Computed values

Q: What does r2SCAN meta-GGA give for cupric molybdate (P4/nbm)?
A: The average volume per atom is 10.5 A^3/atom.
In the lab, CuMoO4 (P-1) shows a volume of 11.13 Å³/atom (diffraction).

Q: What does PET-OMat-S (machine-learned potential) give for Co2NiPt2 (R3m)?
A: The average volume per atom is 13.1 A^3/atom.

Q: What does HSE06 hybrid DFT give for Pb₄SnS₄Te (I4mm) (uniaxially strained by +1% along [100], zero transverse strain)?
A: The calculated minimum direct energy gap is 0.946 eV.

Task: estimate the PET-OMat-S (machine-learned potential) result for Ag3Ge (Pm-3m).
Answer: E_f 0.09 eV/atom

Q: What does DFT (PBEsol) give for Ga₅N₃As₂ (C2) (remark: doubtful)?
A: The m_h* (harmonic average over directions) is 0.149 m_e.

Task: estimate the r2SCAN meta-GGA result for Ni₃Ag₂In (C2) (P = 10 GPa).
Answer: cell parameter a 8.221 Å, lattice constant b 4.477 Å, unit-cell edge length c 5.137 Å, density 10.44 g/cm3, avg. NN distance r_NN 2.559 Å and shortest Ni nearest-neighbour distance 2.524 Å

Task: estimate the HSE06 hybrid DFT result for CuV₂Se₄ (C2/m).
Answer: E_f -0.67 eV/atom

Q: What does BEEF-vdW give for NaCuSe (P6₃/mmc) (remark: doubtful: so small a gap may close between the k-points)?
A: The calculated band gap is 0.04 eV.

Q: What does QSGW give for RuGa₂ (Fddd)?
A: The calculated minimum direct energy gap is 1.566 eV.

Q: What does SevenNet-l3i5 (machine-learned potential) give for NaZr₃O₆ (Cm)?
A: The average volume per atom is 13.4 A^3/atom.

Task: estimate the PET-OMat-S (machine-learned potential) result for TaVNi₄ (Pmmn).
Answer: E_f -0.26 eV/atom

Q: What does MACE-MPA-0 (machine-learned potential) give for PtCoNi4 (Pmmm)?
A: The E_f is -0.03 eV/atom.

Q: What does r²SCAN+D4 give for C₂H₆N₁₀O₂ (P-1) (+2% biaxial (001) strain at constant perpendicular cell length)?
A: The energy relative to the unstrained structure is 1.296 meV per atom and the average in-plane stress (tensile positive) is 1.094 GPa.

Task: estimate the r2SCAN meta-GGA result for Ni₉AlSn₂ (I4/mmm) (ordered I4/mmm structure with 56% unlike-atom pairs) (remark: doubtful: the cells may be in different spin or electronic states, so their differences needn't come from the stated change).
Answer: relative energy vs. P4/mmm ordering -0.005 meV per atom

Q: What does r2SCAN meta-GGA give for PbCuAsS4 (I-4) (I-4 order with 100% unlike pairs)?
A: The cell parameter a is 6.463 Å, the unit-cell edge length c is 8.448 Å, the density is 4.461 g/cm3 and the avg. NN distance r_NN is 2.313 Å.

Task: estimate the PET-OMAD-S+D3(BJ) (machine-learned potential) result for CuHg₂AlTe₄ (Pmn2₁) (uniaxially strained by -3% along [100], zero transverse strain).
Answer: energy relative to the unstrained structure 6.169 meV per atom and uniaxial tensile stress (negative in compression) -2.307 GPa

Task: estimate the DFT (PBEsol) result for Sr2MgAl7 (P-4m2) (remark: without LO-TO splitting).
Answer: ω_max(Γ) 369 cm-1

Q: What does PET-MAD-S 1.6 (machine-learned potential) give for Mg₂LaAs₂ (P-3m1) (+3% biaxial strain parallel to (0001))?
A: The energy relative to the unstrained structure is 14.01 meV per atom and the average in-plane stress (tensile positive) is 2.999 GPa.

Task: estimate the HISS result for ScBi3V2O9 (C2/m).
Answer: max. atomic spin moment m_s 1.141 μB

Q: What does PET-OMat-S (machine-learned potential) give for NiCo₂Pd (P3m1)?
A: The bulk modulus is 184 GPa.

Q: What does DFT-LDA give for BaFeO₂H (P4/mmm) (uud state) (remark: doubtful)?
A: The energy difference E − E(ferromagnetic start) is -61.75 meV per Fe atom.

Q: What does HSE06 hybrid DFT give for Ba₇In₃O₂ (Cmmm)?
A: The E_f is -1.13 eV/atom.

Q: What does rev-vdW-DF2 give for ScBiSb₂S₃Te₃ (Pm) (remark: doubtful)?
A: The threshold energy for strong absorption (10 per micrometer) is 1.324 eV.

Task: estimate the r²SCAN+rVV10 result for V₃MnSe₈ (R-3m) (remark: not the ground state).
Answer: density 5.455 g/cm3, avg. NN distance r_NN 2.486 Å, cell parameter a 6.880 Å, unit-cell edge length c 18.70 Å and average of the 6 shortest interatomic distances from the V site 2.501 Å